Task: estimate the PBE result for CdI2-type YbI2 (space group P-3m1).
Answer: ΔHf -1.52 eV atom⁻¹

Q: What does r2SCAN+rVV10 give for orthorhombic MgIn2Po4 (space group Imma, No. 74)?
A: The volume is 35.5 Å³ per atom.

Q: What does G₀W₀@r2SCAN give for orthorhombic Li4ScMgBi3 (space group C222_1, No. 20) (start: r²SCAN)?
A: The smallest vertical quasi-particle gap at the G₀W₀ level with an r²SCAN reference is 1.99 eV and the offset of the smallest direct gap above the band gap in G0W0 starting from r2SCAN is 0.08 eV.

Task: estimate the r²SCAN result for Mg5Ag (space group P-62m).
Answer: magnetic moment 0.00 Bohr magnetons per atom

Q: What does r2SCAN+rVV10 give for trigonal Mn2SCl2 (space group P-3m1, No. 164)?
A: The ΔHf is -1.43 eV atom⁻¹.

Task: estimate the r²SCAN result for w-boron nitride (space group P6_3mc, No. 186).
Answer: theoretical density 3.49 g/cm³, ΔE vs. competing phases 78 meV/atom and atomization energy per atom 6.79 eV atom⁻¹
Experiment gives it a density of 3.47 g/cm³ (wurtzite, calculated from X-ray data). Experiment gives BN (phase not stated) a cohesive energy of 1299 kJ/mol (heats of formation).

Q: What does PBE give for V8AlSn (space group R-3m)?
A: The volume is 14.4 Å³ per atom.

Q: What does r²SCAN give for trigonal Li5Ge (space group P-3m1, No. 164)?
A: The theoretical density is 1.86 g/cm³, the ΔE vs. competing phases is 27 meV/atom, the atomization energy per atom is 2.22 eV atom⁻¹ and the D(EF) is 0.40 per eV per atom.

Q: What does r²SCAN give for tetragonal NdRe2Si2 (space group I4/mmm, No. 139) (remark: 4f moments left out)?
A: The magnetic moment is 0.00 Bohr magnetons per atom.

Q: What does PBE give for tetragonal Ca5Ni2B4N6 (space group P-4m2, No. 115) (non-spin-polarized)?
A: The theoretical density is 3.16 g/cm³, the atomization energy per atom is 5.42 eV atom⁻¹ and the D(EF) is 0.06 per eV per atom.

Q: What does PBE give for orthorhombic Rb2LiAlSb2 (space group Ibam, No. 72)?
A: The volume is 33.1 Å³ per atom.

Q: What does HSE06 give for hexagonal CsSrBi (space group P6_3/mmc, No. 194)?
A: The computed minimum vertical gap between the valence and conduction bands is 0.76 eV.

Task: estimate the PBE result for tetragonal ThGeTe (space group P4/nmm, No. 129).
Answer: volume 27.5 Å³ per atom

Q: What does PBE give for monoclinic LiYO2 (space group P21/c)?
A: The magnetic moment is 0.00 Bohr magnetons per atom.

Q: What does r²SCAN give for FeScO2(OH)2 (space group P21)?
A: The computed minimum vertical gap between the valence and conduction bands is 2.07 eV.

Q: What does r²SCAN give for KNa2Zn3Sb3 (space group P-6m2)?
A: The magnetic moment is 0.00 Bohr magnetons per atom.

Task: estimate the r2SCAN+U result for orthorhombic Ni3O4 (space group Pbam, No. 55).
Answer: maximum altermagnetic spin splitting 0.16 eV, average altermagnetic spin splitting 0.026 eV and energy of the lowest non-altermagnetic order relative to the lowest altermagnetic order 1.0 meV per magnetic atom

Task: estimate the r²SCAN result for monoclinic Ba4Pb3BiO12 (space group P2/m, No. 10).
Answer: volume 16.0 Å³ per atom

Q: What does r²SCAN give for LiTaPd2 (space group C2/m)?
A: The theoretical density is 10.85 g/cm³, the ΔE vs. competing phases is 108 meV/atom, the atomization energy per atom is 4.72 eV atom⁻¹ and the D(EF) is 0.53 per eV per atom.

Q: What does HSE06 give for hexagonal TlPdF3 (space group P6_3/mmc, No. 194)?
A: The computed energy gap is 3.78 eV.

Task: estimate the r²SCAN result for Cu3(PO4)2 (space group P-1).
Answer: volume 11.0 Å³ per atom
When it is measured, the volume is 10.82 Å³/atom (diffraction).

Q: What does PBE give for monoclinic Tl2HfSe3 (space group P2_1/m, No. 11)?
A: The magnetic moment is 0.00 Bohr magnetons per atom.

Task: estimate the r²SCAN result for tetragonal LaMnCoSi2 (space group P4/nmm, No. 129) (remark: the magnetic order is undecided).
Answer: magnetic moment 0.12 Bohr magnetons per atom

Q: What does r²SCAN give for orthorhombic LaGdC4 (space group Cmmm, No. 65)?
A: The theoretical density is 6.00 g/cm³, the atomization energy per atom is 6.68 eV atom⁻¹ and the D(EF) is 0.30 per eV per atom.

Q: What does r²SCAN give for Cr5VS8 (space group F-43m)?
A: The magnetic moment is 1.36 Bohr magnetons per atom.

Task: estimate the PBE result for triclinic Li4BeO3 (space group P-1, No. 2).
Answer: magnetic moment 0.00 Bohr magnetons per atom

Task: estimate the r²SCAN result for orthorhombic ZrGeTe (space group Pnma, No. 62).
Answer: bulk modulus B 95 GPa

Q: What does r²SCAN give for monoclinic Co3Fe3O8 (space group Cm, No. 8)?
A: The ΔHf is -1.47 eV atom⁻¹.

Task: estimate the r2SCAN+U result for monoclinic Li2FeO3 (space group C2/m, No. 12).
Answer: highest magnetic moment on any atom 3.24 Bohr magnetons, volume magnetization μ0M 0.00 T and E(lowest non-FM order) − E(FM) -59.3 meV per magnetic atom

Task: estimate the r²SCAN result for tetragonal Rb2Y2NF5 (space group P4/mmm, No. 123).
Answer: theoretical density 4.24 g/cm³ and atomization energy per atom 5.12 eV atom⁻¹

Task: estimate the r²SCAN result for BaAuGa3 (space group I4mm).
Answer: magnetic moment 0.00 Bohr magnetons per atom

Task: estimate the an optimally tuned hybrid (PBE-based) result for trigonal Sr2PbS3 (space group P-3m1, No. 164).
Answer: tuned short-range Hartree–Fock exchange fraction 37.3 % and Wannier spread Ω of the orbital used for tuning 2.27 Å²